Calculated properties

[PBEsol] hcp Ru(10-10) surface, film thickness 11.8 Å: electron work function = 4.68 eV; vs measured: work function 4.6 eV (single crystal, (10-10) face, recommended from several methods)
[PBEsol] ordered ZnSe0.5Te0.5(11-20) surface (P3m1), film thickness 4.1 Å: mean nearest-neighbor separation = 2.419 angstrom, film thickness t from the outermost nuclear positions = 2.756 angstrom, minimum distance between any two atoms = 2.369 angstrom
[PBEsol] cubic SZn(110) surface, film thickness 5.7 Å: electron affinity = 3.69 eV; vs measured: electron affinity 3.8 eV ((110) face, photoemission ionisation energy minus band gap)
[HSE06] 3R-S2W (R3m), two-dimensional crystal, 5 ML (remark: doubtful): ionisation energy = 5.18 eV; vs measured: S2W (R3m): ionisation energy 5.74 eV (film, 1 layer)
[RPBE+D3] Br3Sb (C2/m), two-dimensional crystal, number of layers: 1: ionisation energy = 6.32 eV
[PBEsol] ordered PbS0.8Se0.2 (C2/m): unit-cell edge length a = 7.269 angstrom, unit-cell edge length b = 4.197 angstrom, length of lattice vector c = 17.30 angstrom
[PBE0@PBE] β-GaSe (P63/mmc), sheet, 3 layers: computed band gap = 2.63 eV; vs measured: GaSe (P63/mmc): band gap 3.0 eV (film, doped, 2 layers, 77 K, scanning tunnelling spectroscopy)
[revPBE] zinc-blende CdSe (F-43m) (remark: doubtful: it includes the strain energy of another functional's geometry): formation energy = -0.63 eV per atom; vs measured: CdSe (α, P63mc): formation enthalpy -142 kJ/mol (298.15 K, third-law evaluation of vapour pressures, Knudsen torsion effusion)
[PBEsol] ordered W0.5Mo0.5Si2 (Cmme): θ_D^el = 676.5 K
[PBEsol] AsIn3PSb(100) surface (Imm2), film thickness 6.6 Å: computed band gap = 0.23 eV
[LDA] K2PtS2 (C2/m), Cu_Pt center, 1 of 7 replaced: substitution energy = 1.01 eV
[PBE] Co2InSb (C2/m), (100) surface, 12.1 Å film: N(E) within ~0.2 eV of E_F = 0.934 states/eV per atom
[PW91] TiW2 (P-3m1), (11-20) surface, 11.1 Å film: N(E) within ~0.2 eV of E_F = 1.052 states/eV per atom
[PBE] ordered PdGe0.5Si0.5(100) surface (Pmn21), film thickness 3.5 Å: mean nearest-neighbor separation = 2.355 angstrom, film thickness t from the outermost nuclear positions = 2.654 angstrom, minimum distance between any two atoms = 2.302 angstrom
[vdW-DF2] O4SiTi (P2), Sb_Ti center (site 2 of 2), 1 of 6 replaced: total spin moment per cell = 1 Bohr magnetons, largest local magnetic moment (spin contribution) = 0.333 Bohr magnetons
[HSE06@PBE] HfSe2(001) surface (P21/c), film thickness 9.9 Å: electron affinity = 3.90 eV
[r2SCAN] zinc-blende CdTe (F-43m), Cl substituting for Te, 1 in 16: computed occupied-unoccupied gap = 0.000 eV
[PBE] Ti2Zr(10-10) surface (P6/mmm), film thickness 4.0 Å: electron work function = 3.58 eV
[PBEsol] Hf5Sc (P-62m), Nb_Sc center, 1 of 6 replaced: substitution energy = 0.67 eV
[PBEsol] RhCoAl2 (P4/mmm): elastic constant C13 = 135.7 GPa, elastic constant C33 = 344.6 GPa, elastic constant C44 = 132.7 GPa, largest local magnetic moment (spin contribution) = 0.200 Bohr magnetons, Poisson's ratio from the Hill-averaged bulk and shear moduli = 0.260
[PBE+D3] In2NP(11-20) surface (P3m1), film thickness 7.8 Å: electron affinity = 4.69 eV
[HSE06] tetragonal scheelite BiVO4 (I41/a): computed band gap = 3.25 eV
[PBE] GeSb2Te4 (R-3m), Vac_Ge^{0} center, 28 atoms/cell: N(E) within ~0.4 eV of E_F = 0.458 states/eV per atom
[LDA] F2N2SiZr, film, in (010) orientation,, approximately 7 Å thick, indexed in the ordered unit cell, with Br on the outermost F sites: electron affinity = 3.07 eV